Simulation summary

[DFT-LDA] 2H-NbS2, two-dimensional structure, 4-layer stack: density of electronic states g(E) within roughly 0.2 eV on either side of the Fermi level = 0.912 states/eV per atom
[vdW-DF-C09] MoWO6 (Pm): calculated minimum direct band gap = 2.141 eV
[GGA-PBEsol] CuNi2Co2 (R-3m), (10-11) surface plane, 4.2 Å thick: density of electronic states g(E) within roughly 0.2 eV on either side of the Fermi level = 1.296 states/eV per atom, electron spin polarization in an energy window around EF = -73.62 %, highest spin magnetic moment among all atomic sites = 1.806 μB
[PET-OMAD-S (machine-learned potential)] CaCdAsBr (P-6m2), (11-20) surface, 7.2 Å film: specific surface energy = 0.15 J/m^2
[PBE0@PBE] Ga2TeSe (Cm): calculated electronic band gap = 2.38 eV; vs lab value: GaTe0.5Se0.5 (alloy, monoclinic, C2/m): band gap = 1.8 eV (nanostructure, photoluminescence)
[GGA-PBE] PbSe, two-dimensional structure: hole effective mass (harmonic mean over directions) = 0.137 m0
[GGA-PBE] BiSbBr6, sheet: electron affinity = 4.33 eV
[GGA-PBEsol] Zn3MgGe4Te12 (Pm): mass density = 6.046 g/cm^3, average nearest-neighbor distance ⟨dNN⟩ = 2.736 Å, a = 9.756 Å, unit-cell parameter b = 4.194 Å, lattice parameter c = 13.71 Å, interaxial angle β in the conventional cell = 90.88 deg
[MACE-MPA-0 (machine-learned potential)] PtCo (Pmma), (001) surface plane, 13.7 Å thick: specific surface energy = 1.77 J/m^2
[r²SCAN] rhodochrosite (MnCO3) (R-3c): calculated maximum gap around the Fermi energy = 3.450 eV, calculated energy separation between the highest filled and lowest empty states = 3.450 eV
[r2SCAN+rVV10] rock-salt PbTe (Fm-3m), (110) surface, 9.1 Å film: electron affinity = 3.82 eV; vs lab value: PbTe (Fm-3m): electron affinity = 4.6 eV (photoemission)
[GGA-PBEsol] CsAg3S2 (C2/m), (100) surface, 14.6 Å film: calculated minimum direct band gap = 0.460 eV
[GGA-PBEsol] SnP3 (R-3m), neutral phosphorus monovacancy (V_P), periodic cell with 32 atoms (remark: doubtful: the average over energy may be far from the value at the Fermi level itself, and can even change the other way): density of electronic states g(E) within roughly 0.4 eV on either side of the Fermi level = 0.243 states/eV per atom
[r²SCAN] Zr4CN3 (P2/m): density of electronic states g(E) within roughly 0.4 eV on either side of the Fermi level = 0.265 states/eV per atom
[DFT-LDA] ReMoS4 (Cm), two-dimensional structure, 2-layer stack: density of electronic states g(E) within roughly 0.2 eV on either side of the Fermi level = 0.433 states/eV per atom
[r²SCAN] rock-salt InN, selenium-on-nitrogen substitution (Se_N), 1 of 16 replaced: calculated energy separation between the highest filled and lowest empty states = 0.000 eV
[r²SCAN] WHfO5 (Pm), ε_biaxial = +2%, strain plane (100) in the ordered-cell basis (remark: doubtful: the average over energy may be far from the value at the Fermi level itself, and can even change the other way): density of electronic states g(E) within roughly 0.4 eV on either side of the Fermi level = 0.028 states/eV per atom
[GGA-PBEsol] Li2TiGeO5 (P4/nmm): V/N = 10.7 Å3/atom
[GGA-PBEsol] SiSn (Pmma), Sb substituting for Si, 12.5% Sb: calculated energy separation between the highest filled and lowest empty states = 0.000 eV
[PBE+D3] ZnPO3 (R3): V/N = 13.7 Å3/atom
[GGA-PBEsol] GaAlAs2 (P3m1), (11-20) surface plane, 12.0 Å thick: ionisation energy = 5.23 eV
[rSCAN] BeCd4Se2Te3 (Cm): hole effective mass (harmonic mean over directions) = 0.275 m0
[optB88-vdW] GaVC2 (P63mc), (10-10) surface, 14.3 Å film: ionisation energy = 4.09 eV
[r²SCAN] WTaN2 (P-6m2): density of electronic states g(E) within roughly 0.4 eV on either side of the Fermi level = 0.390 states/eV per atom